Calculated properties

We ran HSEsol+SOC on orthorhombic hafnium nitride Hf₃N₄ (Pnma) and found that its volume per atom is 11.8 Å3/atom. Experimentally, Hf3N4 (I-43d) has a volume of 10.75 Å³/atom (diffraction).
We ran r²SCAN-L on orthorhombic magnesium molybdenum nitride Mg₃MoN₃ (Cmcm) and found that its volume per atom is 11.4 Å3/atom.
We ran BEEF-vdW on cubic intermetallic PdZn₇ (Fm3̄m) and found that its volume per atom is 15.1 Å3/atom.
We ran PBEsol on Hg2Cd4S3Se3 (P3m1) and found that its volume per atom is 26.7 Å3/atom.
When orthorhombic intermetallic Ni₂AgPt₄ (Imm2) is calculated with EAM (force field), the volume per atom is 13.9 Å3/atom.
We ran PBEsol on orthorhombic hafnium zirconium titanium oxide HfZr₂TiO₈ (C222) (-1.5% biaxial strain in the (010) plane) and found that its volume per atom is 13.3 Å3/atom.
We ran PET-OMAD-S (machine-learned potential) on monoclinic intermetallic Ta₃AgAu (Cm) and found that its volume per atom is 17.2 Å3/atom.
We ran r2SCAN on rhombohedral tantalum niobium chromium nitride TaNb₂CrN₄ (R3m) and found that its volume per atom is 10.3 Å3/atom.
When orthorhombic gallium oxide Ga₂O₃ (Pbca) is calculated with PET-OMat-S (machine-learned potential), the volume per atom is 10.0 Å3/atom. As measured, Ga2O3 (C2/m) has a volume of 10.44 Å³/atom (273 K, diffraction).
We ran PBEsol on monoclinic Bi₂Ni₂Pd₂Zr₃Sb₂ (Pm) and found that its volume per atom is 20.3 Å3/atom.
We ran PET-OMat-S (machine-learned potential) on orthorhombic Pt₄Ce₃Ge₂Si₂ (Immm) (at 3 GPa) and found that its volume per atom is 19.3 Å3/atom.
We ran r2SCAN on rhombohedral CaBa₂B₂O₆ (R3̄m) and found that its volume per atom is 13.9 Å3/atom. Experiment gives CaBa2B2O6 (C2/m) a volume of 13.76 Å³/atom (diffraction).